{"compound": "ordered SnS0.25Se0.75", "space_group": "R-3m", "system": "-3.6% [1-100] uniaxial strain, lateral dimensions fixed", "method": "HSE06", "energy relative to the unstrained structure [meV/atom]": 10.88, "longitudinal stress in uniaxial tension (+) or compression (−) [GPa]": -3.790}
{"compound": "Pd5SnSe2", "space_group": "I4/mmm", "system": "+1.5% biaxial strain in the (001) plane", "method": "HSE06+D3(BJ)", "average volume per atom [Å^3/atom]": 16.8}
{"compound": "Ti3PtS3Se5", "space_group": "P3m1", "method": "r²SCAN+rVV10", "average volume per atom [Å^3/atom]": 21.1}
{"compound": "Cu2Sb-type manganese aluminum germanide", "space_group": "P4/nmm", "method": "PET-OMat-S (machine-learned potential)", "average volume per atom [Å^3/atom]": 14.9, "measured": "volume 15.15 Å³/atom (diffraction)"}
{"compound": "ScCu5", "space_group": "F-43m", "method": "PBEsol", "average volume per atom [Å^3/atom]": 13.0}
{"compound": "BeZn3S3Se", "space_group": "R3m", "method": "HSE06", "calculated bandgap [eV]": 3.54}
{"compound": "AgGaSe2", "space_group": "P3m1", "method": "PBEsol", "average volume per atom [Å^3/atom]": 24.9, "measured": "AgGaSe2 (I-42d): volume 24.26 Å³/atom (diffraction)"}
{"compound": "MoN", "space_group": "P63/mmc", "system": "+2.4% biaxial strain in the (10-10) plane", "method": "HSE06", "near-Fermi-level density of states (DOS, window half-width ≈ 0.2 eV) [states/eV per atom]": 0.297, "energy relative to the unstrained structure [meV/atom]": 29.16, "mean biaxial stress (tension positive) [GPa]": 19.01}